Computed values

ordered TiSSe$_{0.5}$Te$_{0.5}$ (Pm, no. 6) | HSE06 | density of electronic states g(E) within roughly 0.2 eV on either side of the Fermi level: 0.257 states/eV per atom
TiMn$_4$In (F$\bar{4}$3m, no. 216) | PBEsol | frequency of the lowest Γ-point optical mode (negative values denote imaginary frequencies): 134.5 cm-1
Pd$_5$Ag (C2/m, no. 12), biaxially strained by -2% in the (001) plane | EAM (force field) | average volume per atom: 15 Å³/atom
Ag$_2$HgGeSeTe$_3$ (Cm, no. 8), ordered Cm structure with 50% unlike-atom pairs | LDA | density of electronic states g(E) within roughly 0.4 eV on either side of the Fermi level: 0.187 states/eV per atom
MgTl$_2$HfTe$_4$ (P4$_2$/mcm, no. 132) | LDA (remark: doubtful: it includes the strain energy of another functional's geometry) | E$_f$: -0.4 eV atom⁻¹
ordered Sb$_2$S$_{0.5}$Se$_{1.5}$Te (R3m, no. 160), biaxially strained by -2% in the (0001) plane | HSE06+D3 (remark: doubtful) | CBM effective mass: 0.17 mₑ
ordered GeMgS$_{1.5}$Te$_{0.5}$ (Cm, no. 8) | PBEsol | theoretical E$_g$^dir: 0.979 eV
Pt$_4$NiCd (P4/mmm, no. 123) | PBEsol | single-crystal elastic constant C33: 295.7 GPa | single-crystal elastic constant C44: 92.39 GPa | maximum site-projected spin moment: 0.765 μ_B | orbital magnetic moment of the most magnetic element: 0.007 μ_B | Poisson's ratio (Hill): 0.348 | v$_L$ (polycrystal): 4.346 km s⁻¹
TiSeS$_4$ (P2/m, no. 10), lattice parameters set to ZrSeS$_4$ values | HSE06+D3 | mean nearest-neighbour distance: 2.456 angstrom | mean Ti-site bond distance (CN = 6): 2.454 angstrom
C$_9$F$_5$N (P$\bar{1}$, no. 2) | r²SCAN (remark: doubtful: it includes the strain energy of another functional's geometry) | E$_f$: -0.3 eV atom⁻¹
HgGa4P4Te (R3m) | SCAN (remark: doubtful: it includes the strain energy of another functional's geometry) | E$_f$: -0.3 eV atom⁻¹
MnPt2Ni3 (Pmmm) | PBEsol | E$_f$: -0.1 eV atom⁻¹
WCo$_4$NiSi$_9$ (R3m, no. 160), -3.6% strain along the [1$\bar{1}$00] axis, no transverse cell relaxation | r²SCAN+rVV10 | density of electronic states g(E) within roughly 0.4 eV on either side of the Fermi level: 0.309 states/eV per atom
ordered NbRuGe$_{0.5}$Si$_{0.5}$ (Pmc2$_1$, no. 26) | PET-OMat-S (machine-learned potential) | frequency of the lowest Γ-point optical mode (negative values denote imaginary frequencies): 81.26 cm-1
ordered Zr$_{0.8}$Ti$_{0.2}$S (C2/m, no. 12) | mBEEF | average volume per atom: 19 Å³/atom
C20H10N2 (P-1), at 4.5 GPa | PBEsol+D3 | average volume per atom: 8 Å³/atom; vs measured: C20H10N2 (P-1) at ambient pressure: volume 10.24 Å³/atom (100 K, diffraction)
CsRbOsO$_4$ (I$\bar{4}$, no. 82), ordered I$\bar{4}$ structure with 100% unlike-atom pairs | SevenNet-l3i5 (machine-learned potential) | average volume per atom: 29 Å³/atom
CIN (R3m) | rVV10 | E$_f$: 0.3 eV atom⁻¹; vs measured: formation enthalpy 0.574 eV/atom (298 K)
CuFeSb (P4/nmm, no. 129) | LDA | magnetization M: 0.7 μB per atom; vs measured: saturation moment per atom 0.5667 μB (polycrystal, 2 K, SQUID magnetometry)
scheelite-type BaMoO4 (I41/a) | HSE06 | theoretical band gap: 5.7 eV; vs measured: optical gap 4.47 eV (scheelite, powder, ball-milled 30 min at 850 rpm, crystallite size 27 nm, UV-Vis absorption)
SnSSe (P2, no. 3) | SOGGA | theoretical band gap: 0.2 eV; vs measured: SnSSe (alloy, P-3m1): band gap 1.59 eV (nanostructure, diffuse reflectance)
W3Se2Te4 (P-6m2) | HSEsol | theoretical band gap: 0.7 eV
Ba2In7Sn (P-4m2) | r²SCAN | cell length a: 5.081 angstrom | c-axis lattice parameter: 11.87 angstrom | theoretical density: 6.485 g cm⁻³ | mean nearest-neighbour distance: 3.096 angstrom | shortest Ba–neighbor distance in the first coordination shell: 3.862 angstrom | longest Ba–X distance (X = first-shell neighbor): 3.910 angstrom
cadmium silicon phosphide (I$\bar{4}$2d, no. 122) | WC | CBM effective mass: 0.34 mₑ
MgTi$_3$Co$_4$ (R$\bar{3}$m, no. 166) | PBEsol (remark: without LO-TO splitting) | highest Γ-point phonon frequency: 347 cm-1
carbon diselenide (P4$_2$/mnm, no. 136) | optB88-vdW | Voigt–Reuss–Hill shear modulus: 1.95 GPa | Hill-averaged Young's modulus: 5.33 GPa | single-crystal elastic constant C11: 6.98 GPa | single-crystal elastic constant C12: 5.92 GPa | single-crystal elastic constant C13: 6.31 GPa
ordered Bi$_2$Se$_{0.5}$S$_{0.5}$ (P$\bar{3}$m1, no. 164) | rVV10 | average volume per atom: 31 Å³/atom
Hf2W3Ni (C2), at 8 GPa | HSE06 | theoretical band gap: 0.0 eV
BaFeCoO$_6$ (P312, no. 149), under an applied pressure of 1.5 GPa | PBEsol | bulk modulus B$_0$: 111 GPa
Nb2Mo2AgCu3 (P4mm), +1.6% biaxial strain in the (001) plane, other dimensions held | PBEsol | density of electronic states g(E) within roughly 0.2 eV on either side of the Fermi level: 0.774 states/eV per atom | E$_{strained}$ − E$_{unstrained}$: 9.012 meV per atom | avg. in-plane stress (+ = tension): 6.177 GPa
Ga$_2$Se$_2$Te (I4$_1$md, no. 109) | PBEsol+D3(BJ) | theoretical E$_g$^dir: 1.714 eV
ordered Mg$_{0.25}$Zn$_{0.75}$Se$_{0.5}$Te$_{0.5}$ (P3m1, no. 156) | PET-OMat-S (machine-learned potential) | bulk modulus B$_0$: 44 GPa